Calculated properties

Measurements on Se (P21/c) find a volume of 28.47 Å³/atom (173 K, diffraction). At the DFT-PBE level, Se (space group C2) shows a V/N of 29.9 Å³/atom.